Highest zone-center phonon (calculated without LO-TO splitting), by material and method

### B20 FeGe
| source | value | notes |
|---|---|---|
| r2SCAN meta-GGA | 285 cm⁻¹ | calculated |
| lab | 290 cm⁻¹ | cubic B20, single crystal, far-infrared reflectivity |

### Li2S (Fm-3m)
| source | value | notes |
|---|---|---|
| DFT-LDA | 400.1 cm⁻¹ | calculated |
| PET-OMat-S (machine-learned potential) | 373.9 cm⁻¹ | calculated |
| PBE+D3(BJ) | 407 cm⁻¹ | calculated |
| lab | 373 cm⁻¹ | powder, Raman spectroscopy |

### AlB2 (P6/mmm)
| source | value | notes |
|---|---|---|
| DFT-LDA | 1005 cm⁻¹ | calculated |
| GGA-PBEsol | 988.3 cm⁻¹ | calculated |
| GGA-PBE | 975.9 cm⁻¹ | calculated |
| lab | 980 cm⁻¹ | hexagonal AlB2-type, Raman scattering |

### KHF2 (I4/mcm)
| source | value | notes |
|---|---|---|
| DFT-LDA | 1751 cm⁻¹ | calculated |
| lab | 1450 cm⁻¹ | infrared absorption between 90 and 293 K |

### CaV2O5 (Pmmn)
| source | value | notes |
|---|---|---|
| PET-OMat-S (machine-learned potential) | 897.5 cm⁻¹ | calculated |
| GGA-PBEsol | 915.1 cm⁻¹ | calculated |
| r2SCAN meta-GGA | 943.1 cm⁻¹ | calculated |
| lab | 956 cm⁻¹ | unpolarized infrared reflectivity |

### zircon-type ScVO4 (I41/amd)
| source | value | notes |
|---|---|---|
| GGA-PBEsol | 923 cm⁻¹ | calculated |
| r2SCAN meta-GGA | 938.7 cm⁻¹ | calculated |
| HSE06 hybrid DFT | 963.1 cm⁻¹ | calculated |
| lab | 914.2 cm⁻¹ | powder, Raman |

### Li3AsO4 (Pmn21)
| source | value | notes |
|---|---|---|
| r2SCAN meta-GGA | 826 cm⁻¹ | calculated |
| r²SCANh | 845 cm⁻¹ | calculated |
| lab | 870 cm⁻¹ | powder, infrared absorption |

### scheelite-type YVO4
| source | value | notes |
|---|---|---|
| GGA-PBEsol | 831.5 cm⁻¹ | calculated |
| HSE06 hybrid DFT | 875.9 cm⁻¹ | calculated |
| r2SCAN meta-GGA | 847.4 cm⁻¹ | calculated |
| lab | 829.4 cm⁻¹ | Raman scattering |

### perovskite KNiF3 (Pm-3m)
| source | value | notes |
|---|---|---|
| r²SCAN+U | 446 cm⁻¹ | calculated |
| CHGNet 0.3.0+D3(BJ) (machine-learned potential) | 299.1 cm⁻¹ | calculated |
| lab | 447.5 cm⁻¹ | infrared reflectivity fit |

### MnGa2Se4 (I-4)
| source | value | notes |
|---|---|---|
| r2SCAN meta-GGA | 247 cm⁻¹ | calculated |
| GGA-PBEsol | 245.1 cm⁻¹ | calculated |
| DFT-LDA | 255 cm⁻¹ | calculated |
| lab | 255.3 cm⁻¹ | single crystal, 295 K, polarised Raman |

### monoclinic Eu2O3
| source | value | notes |
|---|---|---|
| r2SCAN meta-GGA | 511 cm⁻¹ | calculated |
| lab | 579 cm⁻¹ | single crystal, Raman scattering |

### KPO2F2 (Pnma)
| source | value | notes |
|---|---|---|
| r2SCAN meta-GGA | 1323 cm⁻¹ | calculated |
| lab | 1340 cm⁻¹ | infrared spectrum |

### cubic perovskite RbCoF3
| source | value | notes |
|---|---|---|
| r2SCAN meta-GGA | 384 cm⁻¹ | calculated |
| optB86b-vdW | 369 cm⁻¹ | calculated |
| GGA-PBEsol | 371 cm⁻¹ | calculated |
| lab | 372.6 cm⁻¹ | infrared reflectivity fit |

### rhombohedral Cr2S3 (R-3)
| source | value | notes |
|---|---|---|
| r2SCAN meta-GGA | 364 cm⁻¹ | calculated |
| PBEsol+U | 367 cm⁻¹ | calculated |
| GGA-PBE | 347.7 cm⁻¹ | calculated |
| lab | 363.5 cm⁻¹ | powder, Raman |

### gamma-CuI (F-43m)
| source | value | notes |
|---|---|---|
| PBE0 | 123 cm⁻¹ | calculated |
| GGA-PBE | 122 cm⁻¹ | calculated |
| GGA-PBEsol | 145.5 cm⁻¹ | calculated |
| lab | 126 cm⁻¹ | 300 K, inelastic neutron scattering |
| lab | 133.3 cm⁻¹ | zinc blende (gamma), single crystal, 10 K, first-order Raman scattering |
| lab | 133 cm⁻¹ | single crystal, 80 K, Raman |

### mullite-type Bi2Al4O9
| source | value | notes |
|---|---|---|
| r²SCAN0 | 948 cm⁻¹ | calculated |
| HSE06 hybrid DFT | 934 cm⁻¹ | calculated |
| r2SCAN meta-GGA | 927 cm⁻¹ | calculated |
| lab | 922 cm⁻¹ | powder, FTIR absorption peak |